| crystal | symmetry | system | functional | remark | theoretical E$_g$ [eV] | experimental value |
|---|---|---|---|---|---|---|
| Mg2SnGeO6 | R3 | - | revTPSS | - | 3.03 | - |
| tetragonal Cu$_8$O$_3$S | P$\bar{4}$2m, no. 111 | - | r2SCAN+D3(BJ) | - | 0.95 | - |
| tetragonal Hf$_3$SnO$_8$ | I$\bar{4}$2m, no. 121 | - | hybrid DFT (HSE06) | - | 5.37 | - |
| 2H-tin disulfide | - | - | r2SCANh | - | 2.09 | band gap = 2.3 eV (hexagonal) |
| trigonal Cu$_2$ScAlO$_4$ | P$\bar{3}$m1, no. 164 | - | SCAN | - | 2.23 | - |
| monoclinic vanadium(V) oxide | C2/m, no. 12 | - | PBE+D3(BJ) | - | 1.39 | V2O5 (Pmmn): band gap = 2.3 eV |
| rhombohedral Cd$_2$SeTe | R3m, no. 160 | biaxial ε$_∥$ = +3%, (0001) plane | r2SCAN+D4 | - | 0.72 | - |
| cubic KNaZn$_2$F$_6$ | Fm$\bar{3}$m, no. 225 | 12 GPa | DFT (PBE) | - | 3.61 | - |
| cubic calcium sulfide | Fm$\bar{3}$m, no. 225 | at the lattice parameters of CaSe | GW (G0W0 from PBE) | - | 4.57 | unstrained CaS (Fm-3m): band gap = 4.41 eV |
| TiHfO4 | Cmmm | on the lattice of SnHfO4 | GW (G0W0 from PBE) | - | 3.33 | TiHfO4 (orthorhombic, Pbcn): optical gap = 3.42 eV (film, annealed, indirect allowed transition, XPS Hf:Ti 0.38:0.62, optical absorption) |
| rhombohedral carbon | R$\bar{3}$m, no. 166 | initial structure: R$\bar{3}$m, variant 2 | optB88-vdW | - | 0.00 | C (diamond, Fd-3m): band gap = 5.6 eV (0 K) |
| Ni2In-type rubidium sulfide | - | - | DFT (PBEsol) | - | 2.04 | - |
| orthorhombic AlBSb$_2$ | Amm2, no. 38 | - | DFT-LDA | - | 0.00 | - |
| trigonal TiPI | P3m1, no. 156 | at the lattice parameters of ZrPI | hybrid DFT (HSE06) | - | 1.60 | - |
| trigonal In$_4$TeSe$_2$S | P3m1, no. 156 | - | DFT-LDA | doubtful: the gap is so narrow that the bands may be crossed or inverted | 0.09 | - |
| orthorhombic Sn$_2$S$_3$Se | Pmc2$_1$, no. 26 | - | HSE06@PBE | - | 1.40 | - |
| tetragonal BaMg$_2$Pb$_2$ | P4/nmm, no. 129 | biaxial ε$_∥$ = -0.75%, (001) plane | DFT (PBEsol) | - | 0.00 | - |
| Mg2Cd4S5Se | P3m1 | - | DFT (PBE) | - | 1.45 | - |
| tetragonal Sn$_3$ZnO$_4$ | P4mm, no. 99 | - | PBE+D3(BJ) | - | 0.99 | - |
| wurtzite AlN | P63mc | -1.6% biaxial strain in the (10-10) plane | HSEsol | - | 5.45 | unstrained AlN (P63mc): band gap = 6.19 eV (7 K) |
| TiSTe | - | sheet, -1.5% uniaxial strain in its plane, at right angles to a shortest lattice vector | revPBE | - | 0.00 | - |
| AlBO3 | R-3c | on the lattice of GaBO3 | GLLB-SC | - | 9.03 | - |
| tetragonal Sr$_2$ZrNbO$_6$ | P4/mmm, no. 123 | 8 GPa | DFT (PBEsol) | - | 0.00 | - |
| CdZnS2 | P3m1 | P3m1 order with 38% unlike pairs | HSE06@PBE | - | 2.27 | - |
| orthorhombic YSc$_2$N$_3$ | Cmcm, no. 63 | - | hybrid DFT (HSE06) | - | 1.55 | - |
| tetragonal HZO | P$\bar{4}$m2, no. 115 | - | HSE03 | - | 5.63 | - |
| SnSe | - | sheet | hybrid DFT (HSE06) | - | 1.16 | - |
| wurtzite BeO | P63mc | -3% uniaxial strain along [0001] | GW (G0W0 from PBE) | - | 10.39 | unstrained BeO (wurtzite, P63mc): band gap = 10.5 eV (approximate value) |
| Rb2MnTe2 | Ibam | at 8 GPa | r2SCAN+rVV10 | - | 1.02 | - |
| In5AlP6 | P-4m2 | at 6 GPa | SCAN | - | 1.67 | - |
| monoclinic SnGeSi$_2$O$_8$ | Pm, no. 6 | biaxial ε$_∥$ = -0.75%, (100) plane | HSE06@PBE | - | 4.42 | - |
| cubic germanium nitride | I$\bar{4}$3d, no. 220 | - | WC | - | 1.86 | - |